When AgIrF7 (space group Pnma) is calculated with r2SCAN0, the atomic volume is 15 A^3/atom. In the lab, it shows a volume of 15.35 Å³/atom (diffraction).
When Sc6TeO12 (space group R-3) is calculated with HSE06, the atomic volume is 11 A^3/atom.
When NaInTe2 (space group I4/mcm) is calculated with r2SCAN+rVV10, the atomic volume is 31 A^3/atom. In experiments on it, the volume is 31.53 Å³/atom (diffraction).
When In2Te (space group P-3m1) is calculated with r2SCAN+rVV10, the atomic volume is 30 A^3/atom.
We ran r2SCAN on Zr6Tc5Pt (space group Immm) and found that its atomic volume is 18 A^3/atom.
We ran r2SCAN+rVV10 on Sc3Pt2 (space group P-3m1) and found that its atomic volume is 20 A^3/atom.
We ran r2SCAN on BiIn4Te3 (space group I4/mmm) and found that its atomic volume is 30 A^3/atom.
When MgFeC2 (space group Amm2) is calculated with PBEsol, the atomic volume is 10 A^3/atom.
We ran r2SCAN on CaHf(BO3)2 (space group R-3) and found that its atomic volume is 11 A^3/atom.
We ran r2SCAN+rVV10 on Hg3Ti2O7 (space group Cmc21) and found that its atomic volume is 12 A^3/atom.
When Sc4Mg3Co (space group P4/mmm) is calculated with r2SCAN, the atomic volume is 22 A^3/atom.
We ran r2SCAN+rVV10 on KCd2Br5 (space group P21/m) and found that its atomic volume is 33 A^3/atom.
We ran r2SCAN on AgAsO3 (space group R-3) and found that its atomic volume is 12 A^3/atom. Experiment gives AgAsO3 (Pca21) a volume of 13.57 Å³/atom (diffraction).
We ran r2SCAN+rVV10 on Nb3Te4Se2 (space group C2/m) and found that its atomic volume is 25 A^3/atom.
We ran r2SCAN on NaYIrO4 (space group Amm2) and found that its atomic volume is 12 A^3/atom.
We ran r2SCAN on Sc2Ti2O7 (space group Fd-3m) and found that its atomic volume is 11 A^3/atom.